crystal; space group; system; observed; functional; remark; maximum zone-center phonon frequency (no LO-TO splitting) [1/cm]
BiGaO3; Cm; under 3 GPa pressure; -; GGA-PBEsol; without LO-TO splitting; 645
Cd3HgS2Te2; P3m1; -; -; PET-OMat-S (machine-learned potential); without LO-TO splitting; 256
In2GaSbAs2; I-4m2; -; -; r²SCAN; without LO-TO splitting; 232
dirubidium selenide (Rb2Se); Fdd2; lattice parameters set to Cs2Se values; -; PET-OMat-S (machine-learned potential); without LO-TO splitting; 94
KNaZn2As2; P-3m1; -; -; PET-OMAD-S+D3(BJ) (machine-learned potential); without LO-TO splitting; 261
Sb3GaS3Se3; R3; -; -; GGA-PBEsol; without LO-TO splitting; 275
Pd7Ga; Fm-3m; lattice parameters set to Pd7Sn values; -; HSE; without LO-TO splitting; 216
ordered PbS0.6Te0.4; I-4m2; -; -; GGA-PBEsol; without LO-TO splitting; 151
In7As2Sb5; R3m; -; -; r²SCAN; without LO-TO splitting; 209
Na2LiInBr2Cl4; P1; uniaxial [100] strain of -0.8%; -; GGA-PBEsol; without LO-TO splitting; 275
CdZn2SSe2; Imm2; -; -; GGA-PBEsol; without LO-TO splitting; 284
1T-niobium(IV) telluride; -; -; NbTe2 (monoclinic distorted 1T, C2/m): highest zone-centre phonon 254.1 cm⁻¹ (Raman spectroscopy); BEEF-vdW; without LO-TO splitting; 254
CrSnO4; P213; -; -; r²SCAN; without LO-TO splitting; 914
GaBNP; Pmc21; -; -; r²SCAN; without LO-TO splitting; 859
MgCu2SnSeTe3; Cm; -; -; PET-MAD-S 1.6+D3(BJ) (machine-learned potential); without LO-TO splitting; 290
GeAs2; Pa-3; -; -; GGA-PBEsol; without LO-TO splitting; 246
ordered Hf0.25Ti0.75Zn; I4/mmm; -; -; HSE; without LO-TO splitting; 286
V2TaSn; Cmcm; -; -; PET-OMat-S (machine-learned potential); without LO-TO splitting; 272
V2Al; Cmcm; -; -; GGA-PBEsol; without LO-TO splitting; 390
Ba2SrCu3O6; C2/m; +1.6% equibiaxial strain in (100); -; GGA-PBEsol; without LO-TO splitting; 430
ordered AlZr0.5Ti0.5; P4mm; -; -; GGA-PBEsol; without LO-TO splitting; 319
Li2CdI4; P-42m; -; -; DFT-LDA; without LO-TO splitting; 334
NiAs-type BaO; P63/mmc; +2.4% uniaxial strain along [1-100]; unstrained BaO (Fm-3m): highest zone-centre phonon 146 cm⁻¹ (infrared TO mode); HSE; without LO-TO splitting; 434
ordered Mg0.5Zn0.5Te; P-4m2; biaxially strained by -2.25% in the (001) plane, cell otherwise fixed; -; GGA-PBEsol; without LO-TO splitting; 316
AgCdAlS3; Cm; -; -; HSE; without LO-TO splitting; 477
indium(II) telluride (InTe); R3m; -; -; r2SCAN+D3(BJ); without LO-TO splitting; 206
ordered Sn0.5Si0.125Ge0.375; Pmm2; -; -; GFN1-xTB (tight binding); without LO-TO splitting; 300
Cu2HgPbSe4; I-42m; -; -; r²SCAN; without LO-TO splitting; 189
Co2AlGe2; P-3m1; -; -; HSE; without LO-TO splitting; 358
Li2ScBS4; I-4; on the lattice of Li2AlBS4; -; MACE-MPA-0+D3(BJ) (machine-learned potential); without LO-TO splitting; 645
Co3Ag2Ni; C2/m; -; -; PET-OMat-S (machine-learned potential); without LO-TO splitting; 248
K4H4TeS3; P1; -; -; GGA-PBEsol; without LO-TO splitting; 3953